Relaxed structures from a DFT study of interstitial N in NbO2 (I41/a)

They can include metastable forms and reference structures, such as a clean host or a free molecule. Learned potentials proposed many of the starting structures, and made any amorphous part.

A periodic cell (NNb64O128, charge +3), relaxed in r2SCAN with forces of up to 0.11 eV/Å left:
193
Lattice="6.8629 6.8629 8.9857 -6.8629 6.8629 8.9857 0 -13.7257 5.9905" pbc="T T T"
Nb 1.674 1.712 2.775
O -0.334 1.675 2.942
O -0.292 -5.146 2.998
O 0.361 -1.696 2.984
O -1.742 -0.185 4.489
O 1.679 0.378 4.465
Nb -1.48 1.898 4.519
O 1.686 3.053 4.455
Nb 1.714 -1.558 4.686
Nb -1.837 -1.751 5.797
O -0.179 -12.023 5.933
O 0.178 -8.595 5.892
Nb 1.849 -5.116 5.88
O -2.979 1.883 5.864
O 0.178 -1.791 6.042
O -0.351 1.685 6.034
O 3.881 1.708 6.039
O -0.188 -5.083 6.082
Nb 1.98 1.723 6.079
Nb 1.701 -8.424 7.302
Nb 1.707 5.285 7.334
Nb -1.722 -4.994 7.376
Nb 1.706 -1.83 7.372
O -1.574 -0.396 7.405
O 1.575 3.223 7.437
O -1.69 3.588 7.443
O -1.708 -10.137 7.545
O -1.717 -7.028 7.507
O 1.697 -6.502 7.513
O 1.72 -3.751 7.542
O -1.772 -3.064 7.519
O 1.657 0.246 7.493
O -3.97 0.482 7.469
Nb -1.906 1.501 7.6
Nb -5.128 5.204 7.635
Nb -1.546 -8.563 8.81
Nb 1.904 1.76 8.773
Nb -1.572 5.113 8.808
Nb 5.01 5.121 8.805
O 3.596 -5.129 8.946
Nb -5.125 1.546 8.913
O -0.396 1.692 8.923
O 0.383 -8.575 8.998
O -3.078 -5.167 9.006
O -0.362 -5.139 8.959
O -3.694 -1.722 9.013
O 0.342 -1.711 9.009
O 3.082 -1.719 9.031
O 3.855 1.702 8.979
O -3.603 5.049 9.046
O 0.369 5.111 9.02
O 3.064 5.053 8.984
Nb -1.574 -1.698 9.111
O -3.076 1.907 9.146
Nb 1.579 -5.126 9.183
Nb -5.158 -1.576 10.34
O 1.653 0.378 10.286
Nb -5.146 4.962 10.341
O -1.713 -7.206 10.447
O 1.744 -6.689 10.435
O -1.737 -3.264 10.379
O 5.21 -0.18 10.394
O -1.721 6.522 10.416
O 1.765 7.032 10.435
O -1.652 -9.913 10.454
O 1.705 -3.594 10.528
O -1.766 -0.163 10.476
O -5.19 3.024 10.462
O 1.731 2.99 10.505
O 5.099 3.768 10.471
O 5.138 6.517 10.474
O -5.171 7.029 10.459
Nb 1.73 -8.693 10.643
O 5.198 -3.265 10.551
O -5.14 0.391 10.583
Nb -1.626 1.902 10.631
O -1.645 3.827 10.559
Nb 1.711 4.942 10.628
Nb -1.691 -5.284 10.657
Nb 1.689 -1.583 10.713
Nb 5.11 1.856 10.677
Nb -5.267 -5.181 11.798
Nb -1.831 -1.743 11.791
Nb 5.265 -1.701 11.82
Nb 1.915 8.557 11.805
O 0.181 -8.558 11.909
Nb 1.852 -5.134 11.86
O -3.807 -1.705 11.948
O -3.191 1.773 11.891
O 0.207 5.221 11.95
O 3.231 5.16 11.931
O -3.781 -8.607 11.959
O 3.258 -8.632 11.969
O -3.252 -5.182 12.016
O -0.163 -5.185 12.048
O 3.794 -5.183 11.999
O 3.312 -1.66 12.017
Nb 1.721 1.314 12.021
O 3.68 1.662 12.034
O -3.784 5.212 11.971
O -3.239 8.554 11.99
O -0.113 8.6 11.962
O 3.842 8.573 12.027
Nb -1.833 -8.571 12.146
O 0.104 -1.706 12.08
O -0.192 1.737 12.103
Nb -1.85 5.246 12.137
Nb 5.288 5.174 12.113
Nb -5.142 1.738 12.215
Nb -1.661 8.752 13.238
Nb -1.714 -5.004 13.316
Nb 1.723 -1.68 13.324
Nb 1.724 5.002 13.338
O 5.173 -7.081 13.419
O -5.136 -6.582 13.446
O -5.147 -3.828 13.41
O 5.178 -3.073 13.431
Nb -1.776 1.586 13.431
O 5.147 3.589 13.359
O -1.764 3.658 13.429
O -1.714 -7.053 13.544
O 1.701 -6.528 13.508
O 1.726 -3.719 13.451
O -1.766 -3.071 13.497
O -1.776 -0.324 13.453
O 5.183 -0.324 13.458
O -5.143 0.188 13.506
O 1.737 3.071 13.472
O -5.139 3.3 13.467
O 1.78 7.151 13.518
O 1.785 9.906 13.514
Nb 5.167 -5.01 13.592
Nb -5.137 -1.875 13.605
O -1.638 6.745 13.586
O 1.698 0.363 13.73
Nb 5.152 1.586 13.67
O 3.612 -5.16 14.848
Nb -1.596 5.148 14.814
O -0.28 8.855 14.795
O -3.079 -5.151 14.95
O -0.341 -5.133 14.945
O -3.62 -1.704 14.926
O -0.357 1.808 14.948
O 0.354 -1.708 14.972
O 3.111 -1.685 14.959
O 3.616 1.766 14.994
O 0.369 5.116 14.99
O 3.069 5.139 14.999
O -3.613 5.158 15.049
Nb 1.793 8.466 14.997
Nb -5.002 -5.167 15.094
Nb 1.599 -5.136 15.102
Nb -1.565 -1.711 15.113
Nb 5.026 -1.729 15.131
O -3.075 1.759 15.072
Nb 1.571 1.89 15.211
Nb 5.117 -5.282 16.254
O 1.775 -3.612 16.392
O -1.722 -3.242 16.414
O -1.672 -0.147 16.386
O 1.689 0.332 16.441
O -1.685 3.785 16.44
N 0.637 7.377 16.4
Nb -1.262 8.344 16.434
O -5.181 -3.609 16.464
O 1.714 3.359 16.547
Nb 1.713 5.613 16.534
O -1.824 6.485 16.484
O 1.777 9.938 16.497
O -1.653 10.417 16.488
Nb -1.682 -5.279 16.58
Nb 1.732 -1.655 16.654
Nb -1.689 1.849 16.691
Nb -1.865 -1.682 17.799
O -3.787 -1.72 17.949
O 0.178 -1.744 18.014
O 3.273 -1.71 18.017
Nb 1.86 1.803 17.952
O 0.256 5.093 17.98
O 0.188 11.943 18.01
O -0.156 1.681 18.068
Nb -1.865 5.108 18.102
O -0.346 8.719 18.15
Nb 1.732 -1.852 19.315
Nb -1.742 1.561 19.325
O -1.783 -3.05 19.438
O -1.719 -0.377 19.498
O 1.73 0.226 19.471
O 1.706 3.21 19.518
O 0.388 5.201 20.937
O 0.394 -1.779 20.956
O -0.329 1.664 20.978
Nb -1.563 -1.773 21.125

A periodic cell (NNb32O64, charge -3), relaxed in r2SCAN with forces of up to 0.20 eV/Å left:
97
Lattice="-6.8629 -6.8629 -2.9952 -6.8629 6.8629 -2.9952 0 0 -11.981" pbc="T T T"
O -12.074 0.109 -16.467
Nb -11.944 1.724 -15.126
O -7.198 1.737 -15.073
O -7.037 -5.106 -14.992
O -10.721 -1.811 -15
Nb -8.761 -1.74 -14.769
O -9.897 1.708 -14.729
Nb -5.208 -1.553 -13.671
O -4.716 3.011 -13.662
O -9.001 3.832 -13.678
O -8.567 -0.183 -13.454
O -5.277 0.442 -13.484
O -5.133 -3.531 -13.408
O -8.561 -3.3 -13.406
O -11.752 0.372 -13.36
Nb -8.259 1.937 -13.438
Nb -5.444 4.902 -13.424
Nb -11.95 -1.532 -13.306
N -6.872 3.406 -12.701
Nb -1.875 -1.654 -12.16
Nb -8.476 -1.749 -12.101
O -3.791 -1.5 -12.088
O -7.092 -5.19 -11.994
O -9.832 1.89 -11.998
Nb -5.373 1.984 -12
Nb -8.34 4.818 -12.03
O -6.537 -1.674 -11.947
O -3.271 1.725 -11.93
O -10.468 -1.802 -11.835
O -7.253 1.262 -11.797
Nb -11.82 1.802 -11.798
O -6.467 5.556 -11.777
O -5.148 0.333 -10.701
Nb -1.682 1.53 -10.627
O -5.083 -3.674 -10.511
O -1.609 -0.44 -10.451
O -11.942 0.189 -10.517
O -8.552 -3.18 -10.426
O -8.755 -0.368 -10.399
O -8.558 3.76 -10.364
Nb -8.506 -5.175 -10.344
Nb -5.125 -1.727 -10.336
Nb -8.641 1.539 -10.323
O -5.128 3.183 -10.347
O -6.907 -5.161 -9.092
O -10.699 -1.781 -9.097
Nb -4.978 1.54 -9.117
O -3.571 -1.754 -8.969
O -6.706 -1.672 -9.039
O -3.064 1.641 -8.981
O -7.037 1.679 -9.048
O -6.687 5.252 -9.014
O -10.124 1.758 -8.873
Nb -8.72 -1.751 -8.771
O -1.728 -0.391 -7.755
Nb -5.162 -1.586 -7.689
Nb -8.527 1.871 -7.675
O -5.211 3.038 -7.591
Nb -5.199 4.995 -7.644
O -8.585 -3.336 -7.466
O -8.567 -0.124 -7.455
O -8.553 3.851 -7.542
O -5.16 -3.553 -7.382
Nb -11.723 -1.572 -7.401
O -11.971 0.328 -7.45
O -5.199 0.388 -7.439
Nb -8.612 -1.735 -6.165
Nb -5.283 -5.147 -6.146
Nb -1.881 -1.418 -6.072
O -9.927 1.778 -6.149
O -7.202 -5.182 -5.971
O -6.622 -1.712 -6.021
O -3.79 -1.626 -5.987
O -3.283 1.694 -6.037
O -7.281 1.784 -5.925
Nb -5.301 1.752 -5.863
O -6.466 5.134 -5.928
Nb -8.417 5.098 -5.838
O -10.663 -1.719 -5.728
Nb -11.876 1.711 -5.744
Nb -1.654 1.565 -4.745
O -5.253 0.171 -4.632
O -5.163 -3.774 -4.497
O -8.637 -3.122 -4.512
O -8.681 -0.343 -4.457
Nb -8.896 1.56 -4.46
O -5.134 3.25 -4.475
O -8.677 3.616 -4.457
Nb -5.224 -1.85 -4.362
O -1.655 -0.41 -4.379
Nb -8.603 -5.038 -4.311
Nb -4.969 1.657 -3.197
O -6.774 -1.739 -3.071
O -3.073 1.552 -3.115
O -6.563 5.111 -3.088
O -3.644 -1.683 -3.031
O -1.693 -0.176 -1.631

A periodic cell (NNb32O64, charge -1), relaxed in r2SCAN with forces of up to 0.16 eV/Å left:
97
Lattice="-6.8629 -6.8629 -2.9952 -6.8629 6.8629 -2.9952 0 0 -11.981" pbc="T T T"
O -11.857 0.253 -16.515
O -6.998 -5.179 -15.024
O -10.736 -1.689 -15.04
O -10.096 1.775 -14.988
O -7.035 1.696 -14.932
Nb -8.78 -1.826 -14.815
Nb -5.142 -1.533 -13.661
Nb -8.582 1.791 -13.645
O -8.55 -3.395 -13.501
O -8.58 -0.245 -13.475
O -11.972 0.363 -13.536
O -5.238 3.185 -13.531
O -8.654 3.778 -13.507
O -5.257 -3.564 -13.428
O -5.138 0.391 -13.428
Nb -5.556 5.194 -13.376
N -7.433 6.228 -13.414
Nb -11.981 -1.553 -13.259
O -3.693 -1.882 -12.21
Nb -8.358 -1.806 -12.164
Nb -5.273 -5.075 -12.124
Nb -1.618 -1.539 -11.969
O -9.963 1.66 -12.032
O -3.259 1.655 -11.978
O -7.223 1.75 -12.024
O -7.222 -5.209 -11.926
O -10.392 -1.769 -11.93
O -6.411 -1.712 -11.918
Nb -11.899 1.721 -11.835
Nb -5.276 1.806 -11.839
O -6.549 4.865 -11.685
O -8.657 3.634 -10.68
Nb -1.682 1.232 -10.585
O -5.08 -3.705 -10.487
Nb -4.74 -1.715 -10.548
O -2.837 -0.587 -10.454
O -8.513 -0.319 -10.516
O -5.26 0.236 -10.509
O -4.948 3.266 -10.481
O -8.514 -3.101 -10.423
O -12.004 0.155 -10.447
Nb -8.576 -5.016 -10.333
Nb -8.59 1.62 -10.349
O -6.463 -1.697 -9.195
O -7.042 -5.248 -9.057
O -10.514 -1.691 -9.096
Nb -5.008 1.74 -9.141
O -10.155 1.78 -8.982
O -7.015 1.821 -8.971
O -6.679 5.066 -8.962
Nb -1.763 -1.64 -8.933
O -3.048 1.622 -8.937
O -3.909 -1.829 -8.767
Nb -8.46 -1.675 -8.798
Nb -8.586 1.837 -7.694
Nb -5.094 4.989 -7.673
O -5.311 -3.615 -7.481
O -8.563 -3.33 -7.546
Nb -11.649 -1.563 -7.491
Nb -5.558 -1.592 -7.459
O -5.225 0.311 -7.498
O -11.896 0.361 -7.485
O -1.717 -0.291 -7.439
O -8.624 -0.092 -7.396
O -5.093 3.054 -7.441
O -8.565 3.82 -7.425
Nb -5.302 -5.162 -6.167
Nb -8.565 -1.752 -6.174
Nb -1.937 -1.854 -6.128
O -3.239 1.612 -6.054
O -3.863 -1.763 -6.026
O -7.206 1.78 -6.026
O -9.911 1.886 -5.986
O -6.399 5.177 -5.967
O -7.252 -5.223 -5.93
O -10.646 -1.717 -5.862
Nb -8.338 5.089 -5.859
O -6.598 -1.71 -5.783
Nb -5.266 1.697 -5.807
Nb -11.875 1.796 -5.832
O -1.693 -0.428 -4.564
Nb -1.72 1.532 -4.598
O -4.991 3.252 -4.552
O -5.173 -3.784 -4.548
O -8.624 -3.151 -4.505
O -8.629 -0.332 -4.499
O -5.142 0.164 -4.516
Nb -8.559 1.575 -4.384
O -8.435 3.729 -4.435
Nb -8.582 -5.105 -4.251
Nb -5.154 -1.859 -4.268
O -6.391 5.087 -3.259
Nb -5.014 1.755 -3.127
O -6.73 -1.714 -3.018
O -3.571 -1.713 -2.994
O -3.07 1.659 -2.952
O -1.718 -0.251 -1.634

A periodic cell (NNb64O128, charge -1), relaxed in r2SCAN:
193
Lattice="6.8629 6.8629 8.9857 -6.8629 6.8629 8.9857 0 -13.7257 5.9905" pbc="T T T"
Nb 1.551 1.777 2.858
O -0.364 -5.163 2.957
O 0.384 -1.68 3.003
O -0.385 1.707 3.006
O -1.695 -0.18 4.447
O -1.679 -3.288 4.456
O 1.722 0.383 4.472
O 1.773 3.167 4.484
Nb -1.743 1.862 4.639
Nb 1.735 -1.539 4.68
O 0.199 -8.6 5.811
Nb 1.86 -5.129 5.82
Nb -1.829 -1.721 5.805
O -0.189 -12.005 5.944
O -3.279 1.731 5.92
O -0.186 1.727 5.908
O -0.161 -5.161 6.044
O 0.186 -1.73 6.048
O 3.755 1.703 5.963
Nb 1.83 1.763 6.16
Nb 1.734 -8.433 7.236
Nb -1.717 -5.001 7.322
Nb 1.737 -1.848 7.339
Nb -1.732 1.591 7.314
O 5.058 3.597 7.386
O 1.575 -10.45 7.494
O 1.683 -6.523 7.488
O 1.728 -3.79 7.509
O -1.701 -3.064 7.482
O -1.702 -0.35 7.47
O 1.694 0.194 7.515
O 1.577 3.277 7.531
O -1.731 3.571 7.533
Nb 1.283 5.295 7.489
O -1.726 -10.124 7.568
O -1.752 -7.056 7.555
O -4.995 3.25 7.554
Nb -5.168 5.312 7.741
Nb -5.008 1.677 8.825
Nb 1.548 1.724 8.828
Nb 4.914 5.063 8.849
Nb -1.62 5.157 8.792
Nb -1.473 -8.581 8.879
O -3.576 -1.692 8.948
O 0.438 -8.553 9.008
O -0.374 -5.167 8.951
O 3.582 -5.233 8.974
O -3.057 -5.084 8.953
O 0.393 -1.69 8.966
O 3.088 -1.692 8.974
O -3.075 1.66 9.017
O -0.386 1.708 9.011
O 3.578 1.702 9.027
O 3.002 5.166 8.984
Nb 1.585 -5.143 9.136
Nb -1.538 -1.699 9.102
O -3.614 5.155 9.059
O 0.327 5.175 9.209
Nb -5.135 -1.571 10.29
Nb 5.134 1.79 10.311
Nb 2.108 -8.587 10.449
O 1.69 -3.588 10.41
O -1.676 -3.238 10.409
O -1.681 -0.163 10.412
Nb -5.157 4.998 10.38
O -1.749 -9.916 10.473
O -1.735 -7.207 10.463
O 1.573 -6.649 10.518
O 5.16 -0.248 10.517
O -5.142 0.348 10.528
O 1.699 0.353 10.468
O -5.127 3.061 10.494
O 1.724 3.085 10.48
O -1.723 3.802 10.476
O 5.098 3.757 10.533
O 5.123 6.492 10.49
O -1.723 6.578 10.512
O 1.699 7.054 10.491
O 4.014 -7.441 10.56
Nb -1.729 -5.267 10.614
Nb 1.743 -1.567 10.639
O -5.137 7.067 10.558
Nb -1.728 1.879 10.656
Nb 1.743 5.012 10.744
O 0.334 -8.583 11.743
Nb -5.304 -5.152 11.8
Nb 1.841 -5.097 11.831
Nb 5.322 -1.827 11.775
Nb -1.803 -1.689 11.763
Nb 1.829 8.652 11.835
O -0.17 1.708 11.927
O -3.824 -8.52 12.003
O 3.772 -5.187 12.003
O -3.276 -5.082 11.984
O -0.191 -5.071 12.018
O -3.733 -1.691 11.963
O 0.198 -1.732 12.035
O 3.295 -1.744 11.987
O -3.256 1.695 11.962
O 3.778 1.68 11.964
O -3.767 5.172 11.984
O 0.177 5.17 11.993
O 3.282 5.196 12.024
O -3.264 8.642 11.982
O -0.194 8.614 12.031
O 3.767 8.56 11.992
Nb 5.312 5.122 12.142
O 2.948 -8.724 12.215
Nb -1.702 -8.558 12.152
Nb -5.301 1.721 12.152
Nb 1.851 1.717 12.15
Nb -1.841 5.138 12.172
Nb -1.747 -5.043 13.288
Nb 1.765 -1.85 13.29
Nb -1.707 1.554 13.338
Nb -1.744 8.708 13.319
O -5.14 -3.808 13.443
O 5.164 -0.389 13.436
O -5.14 3.288 13.429
Nb 1.727 5.354 13.383
O 1.628 10.078 13.436
O 5.117 -7.09 13.485
O -5.145 -6.488 13.479
O 1.627 -6.523 13.465
O 1.753 -3.783 13.522
O 5.116 -3.096 13.48
O -1.714 -3.035 13.462
O -1.67 -0.381 13.494
O -5.133 0.179 13.452
O 1.746 0.172 13.537
O 1.713 3.285 13.491
O -1.71 3.573 13.532
O -1.726 6.681 13.539
O 1.691 7.278 13.508
O -1.785 -6.96 13.561
Nb 5.126 -5.015 13.637
Nb -5.083 -1.878 13.551
Nb 5.156 1.52 13.63
Nb 1.559 1.743 14.803
O 3.588 -5.186 14.934
O -3.574 -1.727 14.926
Nb -1.564 5.113 14.852
O -0.376 8.622 14.949
O -3.092 -4.991 14.995
O -0.384 -5.049 14.955
Nb -1.487 -1.856 15.043
O 0.431 -1.71 14.968
O 3.159 -1.713 14.953
O -3.077 1.662 15.02
O -0.365 1.684 15.027
O 3.614 1.721 14.996
O -3.59 5.127 15.029
O 0.366 5.143 15.009
O 3.105 5.152 14.995
Nb 1.557 8.679 15.135
Nb 1.558 -5.155 15.158
Nb -5.03 -5.144 15.154
Nb 5.145 -1.726 15.166
O 0.282 11.673 15.315
Nb 5.123 -5.314 16.312
O -1.66 -0.321 16.306
O 1.719 7.07 16.349
O 1.785 -3.598 16.403
O 1.775 0.383 16.437
O 1.736 3.116 16.414
O -1.724 6.511 16.448
O -1.604 -3.071 16.547
O -1.71 3.691 16.488
Nb -1.722 -5.248 16.612
Nb 1.948 -1.541 16.563
Nb 1.738 5.053 16.64
Nb -1.734 8.447 16.638
Nb -1.723 1.7 16.701
O -3.73 -1.82 17.739
O 0.439 -1.768 17.787
O -0.128 1.692 17.905
O 0.174 5.188 17.909
O 3.155 -1.7 17.975
Nb -1.634 -1.442 18.047
O -0.165 8.582 18.012
Nb 1.843 1.79 18.098
Nb -1.837 5.047 18.121
O 0.139 11.999 18.054
O -1.807 -3.047 19.438
O 1.895 0.224 19.355
Nb -1.683 1.247 19.361
O -1.677 3.468 19.419
O 1.709 3.284 19.538
N -0.563 -0.614 19.61
Nb 1.377 -1.673 19.693
O -0.364 1.697 21.034
O 0.385 5.135 20.967
Nb -1.779 -1.667 21.078

A periodic cell (NNb32O64, charge -1), relaxed in r2SCAN with forces of up to 0.21 eV/Å left:
97
Lattice="-6.8629 -6.8629 -2.9952 -6.8629 6.8629 -2.9952 0 0 -11.981" pbc="T T T"
O -11.997 0.095 -16.347
Nb -12.025 1.696 -15.089
O -10.582 -1.783 -14.972
O -7.082 1.861 -15.039
Nb -8.679 -1.72 -14.881
O -10.042 1.6 -14.705
O -5.408 0.363 -13.676
Nb -8.458 -5.225 -13.628
O -5.374 -3.68 -13.553
O -8.441 -0.175 -13.577
Nb -5.261 4.949 -13.65
Nb -8.445 1.904 -13.52
O -8.569 3.844 -13.495
O -8.411 -3.22 -13.43
Nb -4.941 -1.688 -13.408
O -12.011 0.252 -13.398
O -5.179 2.999 -13.411
Nb -8.49 -1.655 -12.182
O -3.834 -2.772 -12.019
O -6.49 -1.627 -12.016
Nb -2.185 -1.617 -12.044
N -3.982 -0.538 -11.957
Nb -5.069 1.325 -11.964
O -9.869 1.713 -11.974
O -3.151 1.903 -11.969
O -6.53 5.106 -11.969
O -7.146 -5.202 -11.939
O -10.417 -1.693 -11.936
Nb -11.818 1.739 -11.867
O -7.142 1.66 -11.947
Nb -8.451 5.185 -11.804
O -5.118 3.047 -10.709
O -8.513 -3.039 -10.536
Nb -5.092 -1.771 -10.485
O -8.552 -0.312 -10.506
O -12.022 0.199 -10.504
O -8.661 3.631 -10.53
O -5.298 -3.771 -10.383
O -1.699 -0.301 -10.436
Nb -8.52 -4.97 -10.317
Nb -8.513 1.609 -10.292
Nb -5.159 5.102 -10.304
O -5.315 0.472 -10.218
O -6.629 -1.674 -9.098
O -3.62 -1.688 -9.123
O -10.623 -1.7 -9.048
O -3.044 1.834 -9.006
Nb -4.959 2.112 -8.987
O -7.035 -5.201 -8.941
Nb -8.712 -1.693 -8.876
O -10.087 1.774 -8.934
O -7.012 1.946 -8.928
O -6.778 5.144 -8.928
Nb -5.136 -1.507 -7.714
Nb -5.177 5.047 -7.688
Nb -8.557 1.916 -7.627
O -5.124 -3.548 -7.483
O -8.56 -3.229 -7.462
O -8.559 -0.133 -7.518
O -1.769 -0.13 -7.543
O -11.943 0.328 -7.549
O -5.126 0.416 -7.498
O -8.696 3.856 -7.447
Nb -12.098 -1.586 -7.329
O -5.167 3.094 -7.282
Nb -5.241 -5.13 -6.185
Nb -8.596 -1.663 -6.201
Nb -1.856 -1.675 -6.163
O -6.562 -1.643 -6.05
O -3.252 1.741 -6.065
O -7.184 -5.124 -6.01
O -3.838 -1.676 -5.954
O -9.919 1.717 -6.025
O -7.236 1.712 -5.969
O -6.608 5.175 -5.983
O -10.533 -1.734 -5.907
Nb -11.853 1.619 -5.787
Nb -5.297 1.685 -5.778
Nb -1.735 1.608 -4.663
O -8.444 -3.037 -4.576
Nb -5.305 -1.891 -4.558
O -5.127 3.273 -4.568
O -8.544 -0.302 -4.51
O -8.582 3.668 -4.533
O -5.118 -3.803 -4.434
O -1.831 -0.327 -4.449
O -5.105 0.174 -4.424
Nb -8.511 -4.98 -4.346
Nb -8.686 1.646 -4.304
O -6.979 -5.261 -3.096
O -3.817 -1.732 -3.066
Nb -4.998 1.751 -3.143
O -6.497 -1.732 -3.014
O -6.804 5.178 -3.022
O -3.071 1.774 -2.945
Nb -1.695 -1.683 -2.836
O -1.707 -0.151 -1.571

A periodic cell (NNb32O64, charge -1), relaxed in r2SCAN with forces of up to 0.19 eV/Å left:
97
Lattice="-6.8629 -6.8629 -2.9952 -6.8629 6.8629 -2.9952 0 0 -11.981" pbc="T T T"
Nb -11.978 -1.614 -16.736
O -11.893 0.402 -16.571
O -10.086 1.687 -15.093
Nb -8.766 -2.055 -14.954
O -10.753 -1.823 -14.967
O -6.964 -5.009 -14.939
O -7.084 1.704 -14.903
Nb -12.112 1.606 -14.821
Nb -8.588 -5.051 -13.662
Nb -5.161 -1.741 -13.685
Nb -8.619 1.502 -13.628
O -8.706 -0.411 -13.513
O -12.054 0.058 -13.467
O -5.17 0.306 -13.529
O -5.18 3.196 -13.521
O -8.639 3.669 -13.45
O -5.133 -3.767 -13.284
O -8.691 -3.08 -13.24
O -6.534 5.457 -12.266
O -6.622 -1.673 -12.194
Nb -11.872 1.619 -12.142
O -7.24 1.679 -12.089
Nb -8.579 5.063 -12.077
O -7.192 -5.215 -12.037
O -3.856 -1.739 -11.966
Nb -1.941 -1.706 -12.009
O -9.935 1.724 -11.951
Nb -5.28 1.727 -11.952
O -3.307 1.711 -12.05
O -10.643 -1.74 -11.909
Nb -8.56 -1.637 -11.691
O -5.215 0.175 -10.63
O -9.678 4.006 -10.596
N -7.423 3.975 -10.649
Nb -5.547 4.918 -10.6
O -5.187 -3.697 -10.521
Nb -5.567 -1.748 -10.508
O -1.743 -0.275 -10.486
O -11.928 0.211 -10.52
O -8.537 -3.283 -10.446
O -8.553 -0.022 -10.421
Nb -8.538 2.116 -10.368
O -4.894 3.113 -10.367
O -3.87 -1.534 -9.223
Nb -8.385 -1.647 -9.122
Nb -4.992 1.542 -9.098
O -10.477 -1.683 -8.96
O -10.126 1.8 -8.983
Nb -8.484 4.832 -9.035
O -7.023 -5.207 -8.879
O -3.035 1.594 -8.933
O -6.953 1.743 -8.937
O -6.437 5.16 -8.79
O -6.399 -1.725 -8.712
Nb -8.553 1.89 -7.729
O -5.22 -3.767 -7.523
O -8.536 -3.168 -7.524
Nb -4.687 -1.786 -7.454
O -1.708 -0.425 -7.453
O -8.546 -0.181 -7.543
O -11.968 0.44 -7.497
O -5.06 3.016 -7.489
Nb -11.949 -1.543 -7.407
O -5.028 0.204 -7.45
Nb -1.671 1.593 -7.35
Nb -4.967 4.936 -7.39
O -8.424 3.836 -7.306
Nb -8.326 -1.679 -6.275
Nb -5.249 -5.239 -6.202
O -7.18 1.667 -6.058
O -7.207 -5.187 -5.958
O -6.416 -1.724 -6.02
O -10.416 -1.623 -6.038
O -3.22 1.644 -6.036
O -9.893 1.82 -6.023
O -6.463 5.233 -6.037
O -3.685 -1.657 -5.767
Nb -5.243 1.652 -5.796
Nb -8.463 5.197 -5.705
O -5.168 -3.802 -4.707
O -8.625 -3.013 -4.729
Nb -1.721 1.534 -4.595
O -5.13 3.29 -4.559
O -8.546 -0.416 -4.516
O -1.64 -0.382 -4.518
O -5.221 0.175 -4.397
Nb -8.536 1.532 -4.4
O -8.476 3.632 -4.443
Nb -8.556 -4.976 -4.282
Nb -5.142 -1.843 -4.26
Nb -5.022 1.772 -3.118
Nb -4.99 -4.804 -2.987
O -6.793 -1.873 -2.987
O -3.516 -1.687 -3.02
O -3.077 1.706 -2.952
O -6.639 5.189 -3.036
O -1.653 -0.158 -1.37
